Crystal	Symmetry	Method	Average volume per atom [Å3/atom]	experimental value
BAs	R-3m	r2SCAN+rVV10	14	BAs (F-43m): volume 13.63 Å³/atom (diffraction)
Bi2NiO6	P312	r2SCAN+U	13	-
Cu₂WMoO₈	P1̄	DFT (PBEsol)	11	-
TaNi₄Be	I4/mmm	r2SCAN meta-GGA	11	-
Cs₄NaIn₂TaS₈	P4₂/nmc	r2SCAN+rVV10	30	-
Zn₄SeS₃	P4̄3m	r2SCAN meta-GGA	20	-
hausmannite (manganese(II,III) oxide)	-	HSE06 hybrid DFT	11	volume 11.25 Å³/atom (295 K, diffraction)
Sr₅GdCuMg₅O₁₂	P2₁/m	r2SCAN meta-GGA	13	-
MnFe₂NiAl₄	R3̄m	r2SCAN meta-GGA	13	-
Zn2Ti3O8	P4332	r2SCAN meta-GGA	11	-
chalcopyrite silver gallium sulfide	-	r2SCAN+rVV10	21	volume 21.15 Å³/atom (diffraction)
LaYO₃ (lanthanum yttrium oxide)	R3c	HSEsol	15	-